Simulation summary

Task: estimate the GGA-PBE result for rock-salt RbH [Fm-3m].
Answer: hole effective mass mh* harmonically averaged over directions 0.963 m_e, GH 8.55 GPa, VRH Young's modulus 20.51 GPa, stiffness matrix element C11 24.13 GPa and stiffness matrix element C12 5.03 GPa

Task: estimate the GGA-PBEsol result for NbVCN [P3m1].
Answer: B0 312 GPa

Q: What does WC give for cubic PdAs2 [No. 205] (remark: doubtful: it includes the strain energy of another functional's geometry)?
A: The ΔEf is -0.3 eV atom⁻¹.

Q: What does r²SCAN give for tetragonal ordered Ga0.5Al0.5N [No. 123]?
A: The calculated Eg is 1.7 eV.

Q: What does PET-MAD-S 1.6 (machine-learned potential) give for B1 MgSe (uniaxially strained by +3% along [110])?
A: The cell volume per atom is 21 Å^3/atom.

Q: What does r²SCAN give for rock-salt SrS [Fm-3m] (+1.2% uniaxial strain along [111])?
A: The effective mass of electrons is 0.41 m_e.

Q: What does r²SCAN give for B2 RuSi (uniaxially strained by +1.5% along [110])?
A: The free-carrier plasma energy averaged over all directions is 5.419 eV, the (ρλ)_avg over directions is 19.11 10⁻¹⁶ Ω m², the E_strain is 1.728 meV atom⁻¹ and the axial stress under uniaxial loading (tensile positive) is 3.308 GPa.

Q: What does GGA-PBE give for trigonal TiLiO2 [No. 164]?
A: The density of states within about 0.2 eV of the Fermi energy is 0.345 states/eV per atom and the average electron speed at the Fermi level is 4.382 10⁵ m/s.

Task: estimate the LDA result for body-centered tetragonal In.
Answer: cell volume per atom 25 Å^3/atom
When In (I4/mmm) is measured, the volume is 26.02 Å³/atom (diffraction).

Task: estimate the PET-OMat-S (machine-learned potential) result for tetragonal Al2ScN3 [No. 119].
Answer: lowest Γ-point phonon frequency excluding acoustic modes (imaginary reported as negative) 215.4 cm^-1

Task: estimate the GGA-PBEsol result for cubic ordered Cs0.75K0.25Br [No. 221].
Answer: polycrystalline shear wave velocity 1.301 km/s and elastic-constant Debye temperature TD 122.1 K

Task: estimate the Tersoff (force field) result for zinc blende Si0.5Ge0.5 (biaxially strained by -1.6% in the (001) plane).
Answer: lowest Γ-point phonon frequency excluding acoustic modes (imaginary reported as negative) 447.7 cm^-1

Q: What does GGA-PBEsol give for trigonal NbRuN2 [No. 164]?
A: The density of states within about 0.2 eV of the Fermi energy is 0.595 states/eV per atom.

Q: What does GGA-PBEsol give for NaTl-type LiZn [Fd-3m] (+5.4% shear strain between [001] and [110])?
A: The ρ(300 K) is 8 μΩ·cm.

Q: What does GGA-PBE give for HgTe [F-43m]?
A: The cell volume per atom is 37 Å^3/atom.
In the lab, it shows a volume of 33.50 Å³/atom (diffraction).

Q: What does WC give for MgCu2-type Zn2Zr (-3% strain along [001], no Poisson relaxation)?
A: The density of states within about 0.2 eV of the Fermi energy is 1.193 states/eV per atom.